Computed values

crystal & symmetry & system & theory & remark & result & measured \\
\hline
SiC (carborundum) & P-6m2, no. 187 & - & GFN1-xTB (tight binding) & - & average DOS within approximately ±0.2 eV of the Fermi level 0.402 states/eV per atom; Fermi velocity averaged over the Fermi surface 5.727 10⁵ m/s; total-energy difference E − E_P63/mmc 943.4 meV per atom & - \\
AlAsO4 (aluminum orthoarsenate) & I-4, no. 82 & - & PBE & - & min. optical phonon freq. at Γ (imag. as negative) 133.5 cm⁻¹; mean high-frequency relative permittivity 2.416; directionally averaged long-wavelength refractive index 1.554; refractive index difference ne − no 0.013 & AlAsO4 (trigonal, P3121): refractive index 1.596 (at 589.6 nm) \\
TiRuNi2Si8 & P2/m, no. 10 & - & r²SCAN & - & d_min(Ru–first shell) 2.481 Å; longest Ru–X distance (X = first-shell neighbor) 2.670 Å & - \\
HfGeO4 (hafnium germanate) & P-4m2, no. 115 & - & LDA & - & effective mass of electrons 0.26 m_e & - \\
L10 NiFe & - & +1.6% uniaxial strain parallel to [001] & r²SCAN+rVV10 & - & average DOS within approximately ±0.2 eV of the Fermi level 0.576 states/eV per atom; Fermi velocity averaged over the Fermi surface 5.439 10⁵ m/s; spin polarization near the Fermi level -55.68 %; largest local magnetic moment (spin contribution) 2.903 μ_B; elastic strain energy 1.469 meV per atom; uniaxial tensile stress (negative in compression) 3.279 GPa & unstrained NiFe (alloy, Fm-3m): ordered moment 2.6 μB (for Fe, neutron diffuse scattering) \\
MgPbF6 & P4/mmm, no. 123 & at 4.5 GPa & PW91 & - & average DOS within approximately ±0.2 eV of the Fermi level 0.302 states/eV per atom & - \\
SnO2 (tin(IV) oxide) & P4_2/nmc, no. 137 & - & GW (G₀W₀@PBE) & - & theoretical E_gap 2.02 eV & SnO2 (rutile, P42/mnm): band gap 3.59 eV (direct forbidden) \\
PbHgSe2 & P3m1, no. 156 & - & rVV10 & without LO-TO splitting & ω_max(Γ) 161 cm⁻¹ & - \\
Li2AsPS6 & Cm, no. 8 & (100) biaxial strain, ε = +1% & GW (G₀W₀@PBE) & - & theoretical E_gap 2.92 eV & - \\
B4N3P & P3m1, no. 156 & - & PBEsol & - & min. optical phonon freq. at Γ (imag. as negative) 216.6 cm⁻¹ & - \\
Ba2PbSnO6 & P4/mmm, no. 123 & - & MACE-MPA-0 (machine-learned potential) & - & E_form -2.07 eV per atom & - \\
ScIn3N4 & Pm-3m, no. 221 & (001) biaxial strain, ε = -4.5% & PBEsol & - & average volume per atom 11.7 Å3/atom & - \\
MoReSe4 & P-6m2, no. 187 & - & PBE & - & average DOS within approximately ±0.2 eV of the Fermi level 0.612 states/eV per atom & - \\
W2S3Se & Cm & -1.5% uniaxial strain along [010], other dimensions held & PBE & - & theoretical E_gap 0.89 eV & - \\
SbTaC2 & P63mc & - & PET-MAD-S 1.6 (machine-learned potential) & doubtful: it relaxed to a cell whose proportions differ from the given one's by over 8% & average volume per atom 18.8 Å3/atom & - \\
CdHgSe2 & P3m1, no. 156 & - & PBEsol & - & volumetric mass density 6.859 g/cm3; average distance from each atom to its closest neighbor 2.642 Å; cell length a 4.322 Å; lattice parameter c 7.049 Å; average nearest-neighbor distance at the 4-coordinate Se site 2.646 Å & - \\
LaScO3 (lanthanum scandium oxide) & P3m1, no. 156 & - & PBE & - & total (electronic + ionic) dielectric constant 25.7 & LaScO3 (Pnma): static permittivity 30 (298 K) \\
NbSnC2 & P-3m1, no. 164 & - & PET-OMAD-S (machine-learned potential) & - & average volume per atom 14.4 Å3/atom & - \\
BN & Fmm2 & -3% uniaxial strain along [001], other dimensions held & LDA (VWN) & - & theoretical minimum vertical band gap 4.480 eV & BN (hexagonal layered, P63/mmc): smallest direct gap 6.36 eV (film, 300 K, photocurrent excitation spectroscopy) \\
ScBiAl2O6 & P-3m1, no. 164 & - & PET-OMat-S (machine-learned potential) & - & K0 173 GPa & - \\
Mg2GeSiO6 & R3 & - & PBEsol & - & average volume per atom 9.3 Å3/atom & - \\
LaTaSe4 & Cmc2_1, no. 36 & - & r²SCAN & - & longest Ta–X distance (X = first-shell neighbor) 2.827 Å & - \\
Hf4WC5 & R-3m & +0.5% biaxial strain in the (0001) plane & PBEsol & - & theoretical E_gap 0.00 eV & - \\
LiBeP & P4/nmm, no. 129 & - & WC & - & theoretical minimum vertical band gap 1.561 eV & - \\
AsSbSTe2 & R3m, no. 160 & at 3 GPa & PBE+D3(BJ) & without LO-TO splitting & ω_max(Γ) 219 cm⁻¹ & - \\
MgCdSiGeO6 & R3, no. 146 & (0001) biaxial strain, ε = +2.25% & MACE-MPA-0 (machine-learned potential) & - & average volume per atom 10.7 Å3/atom & - \\
TiGe & F-43m, no. 216 & - & PET-OMat-S (machine-learned potential) & - & average volume per atom 25.0 Å3/atom & - \\
LaY2TiO6 & P3m1, no. 156 & - & PBEsol & - & average DOS within approximately ±0.2 eV of the Fermi level 0.210 states/eV per atom; spin polarization near the Fermi level 99.52 %; largest local magnetic moment (spin contribution) 0.836 μ_B & - \\
CuAl2 (copper dialuminide) & I4/mmm, no. 139 & - & PBEsol & - & average volume per atom 14.3 Å3/atom & CuAl2 (I4/mcm): volume 14.96 Å³/atom (diffraction) \\
InAlNSb & P3m1, no. 156 & - & PBEsol & without LO-TO splitting & ω_max(Γ) 664 cm⁻¹ & - \\
zinc-blende boron monophosphide & - & (110) biaxial strain, ε = +2.4% & LDA & - & average volume per atom 11.8 Å3/atom & unstrained BP (F-43m): volume 11.68 Å³/atom (diffraction) \\
PdNi & R-3m, no. 166 & - & AM05 & - & average DOS within approximately ±0.2 eV of the Fermi level 1.609 states/eV per atom; Fermi velocity averaged over the Fermi surface 2.922 10⁵ m/s; spin polarization near the Fermi level -77.46 %; largest local magnetic moment (spin contribution) 0.836 μ_B & - \\